| formula | space group | system | method | remark | result | experiment |
|---|---|---|---|---|---|---|
| Se1 Te1 Zr1 | - | nanosheet | GGA-PBE | - | DOS near EF (about ±0.2 eV) 0.218 states/eV per atom | - |
| zinc blende tantalum carbide | - | - | LDA | - | atomic volume 13 Å3/atom | TaC (Fm-3m): volume 11.04 Å³/atom (diffraction) |
| As2 Mn1 Nb1 | #164 | biaxial ε∥ = +1%, (0001) plane | PW91 | - | calculated band gap 0.0 eV | - |
| N6 Ta2 Ti3 V1 | #38 | - | r²SCAN | - | calculated band gap 0.0 eV | - |
| iron antimonate | #22 | +2.4% (100) biaxial strain, out-of-plane dimension fixed | GGA-PBE | doubtful: differences from other cells or methods may come from unequal k-meshes, smearings or other settings | maximum spin magnetic moment on a single atom 3.640 μB | - |
| ordered Sc0.6Ga0.4N | #139 | keeping the Sc3In2N5 lattice | r²SCAN | without LO-TO splitting | highest phonon wavenumber at q = 0 (without LO–TO splitting) 627 cm-1 | - |
| Ni1 Pt1 Si2 | #26 | - | GGA-PBE | - | DOS near EF (about ±0.2 eV) 0.231 states/eV per atom | - |
| CsCl-type ThBi | - | - | r²SCAN | - | heat of formation -0.6 eV/atom | - |